DFT results

When KInSe2 (space group C2/c) is calculated with rVV10 (remark: it relaxed far from the starting structure), the a is 11.610 Å, the b lattice parameter is 11.577 Å, the c is 15.670 Å and the β is 99.87 deg.
When ScCo2 (Fd-3m) is measured, a = 6.928 Å (MgCu2 type). We ran optB86b-vdW on ScCo2 (space group Fd-3m) and found that its a is 6.822 Å.
When YTe3 (space group Cmcm, No. 63) is calculated with BLYP (remark: it relaxed far from the starting structure), the a is 4.444 Å, the b lattice parameter is 39.101 Å and the c is 4.439 Å.
Experiment gives UAs2 (P4/nmm) a = 3.954, c = 8.116 Å (Cu2Sb type (C38), X-ray powder diffraction). We ran vdW-DF-cx on UAs2 (space group P4/nmm, No. 129) and found that its a is 3.926 Å and its c is 7.956 Å.
In experiments on BaSn5 (P6/mmm), a = 5.368, c = 7.097 Å (hexagonal, AlB2-derived variant, 300 K, powder x-ray diffraction with Si internal standard). We ran r2SCAN0 on BaSn5 (space group P6/mmm) and found that its a is 5.319 Å and its c is 7.252 Å.
In experiments on NaSb (P21/c), a = 6.8, b = 6.34, c = 12.48 Å (experimental cell quoted from Crystal Structures 1, on the paper's own axes). When NaSb (space group P2_1/c, No. 14) is calculated with HSE06+D3, the a is 6.567 Å, the b lattice parameter is 6.152 Å, the c is 12.001 Å and the β is 117.47 deg.
In experiments on GdRh (Pm-3m), a = 3.435 Å (diffraction). When GdRh (space group Pm-3m) is calculated with r2SCAN+D4, the a is 3.434 Å.
As measured, CrCl2 (Pnnm) has a = 6.624, b = 5.974, c = 3.488 Å (X-ray powder diffraction, on the paper's own axes). We ran LAK on CrCl2 (space group Pnnm, No. 58) and found that its a is 5.990 Å, its b lattice parameter is 6.772 Å and its c is 3.502 Å.